At the r²SCAN+D4 level, Cl1 O4 Rb1 [P4_2/nmc] (remark: doubtful: it includes the strain energy of another functional's geometry) shows a ΔHf of -0.77 eV/atom. In the lab, Cl1 O4 Rb1 (Pnma) shows a formation enthalpy of -437.2 kJ/mol (298.15 K, evaluated thermochemical table).
According to TM, Al1 Os1 Ru1 Zr1 [F-43m] has a ΔHf of -0.53 eV/atom.
According to DFT (PBEsol), Cr1 Cu1 Fe2 [I4/mmm] (remark: doubtful) has a ΔHf of 0.13 eV/atom.
At the RPA@r²SCAN level, Mo3Rh [Pm-3n] shows a ΔHf of 0.00 eV/atom.
According to vdW-DF2, Hf3 Ir4 Si4 [Immm] has a ΔHf of -0.71 eV/atom.
At the r2SCAN meta-GGA level, Ag1 Ni1 [Pmma] (ferromagnetic) (remark: doubtful: it includes the strain energy of another functional's geometry) shows a ΔHf of 0.35 eV/atom.
According to r2SCAN meta-GGA, ordered In0.5Al0.5P0.75Sb0.25 [R3m] has a ΔHf of -0.38 eV/atom.
According to r2SCAN meta-GGA, Cs2Zn2BiP [P-6m2] has a ΔHf of -0.36 eV/atom.
At the HSE06 hybrid DFT level, Hf2 N2 Se1 [P6_3/mmc] shows a ΔHf of -1.87 eV/atom.
At the r²SCAN+rVV10 level, Co5Fe [Cmmm] shows a ΔHf of -0.04 eV/atom.
At the PBEsol+D3(BJ) level, Al1 Cu1 Ga1 Li1 Se4 [Aem2] (remark: doubtful: it includes the strain energy of another functional's geometry) shows a ΔHf of -0.68 eV/atom.
At the MACE-MPA-0 (machine-learned potential) level, Au7 Cu1 [Fmmm] shows a ΔHf of 0.00 eV/atom.
According to PET-OMat-S (machine-learned potential), Ag5 Pd3 [Amm2] has a ΔHf of -0.06 eV/atom.
According to HSE06 hybrid DFT, Co1 In1 Ni2 Sb1 [P-6m2] (remark: doubtful: it includes the strain energy of another functional's geometry) has a ΔHf of 0.02 eV/atom.
At the r²SCAN+rVV10 level, O5 Pb2 Sc2 [C2/m] (remark: doubtful: it includes the strain energy of another functional's geometry) shows a ΔHf of -2.63 eV/atom.
At the PET-OMAD-S (machine-learned potential) level, Mg1 Sn1 Te2 [P4/nmm] shows a ΔHf of -0.54 eV/atom.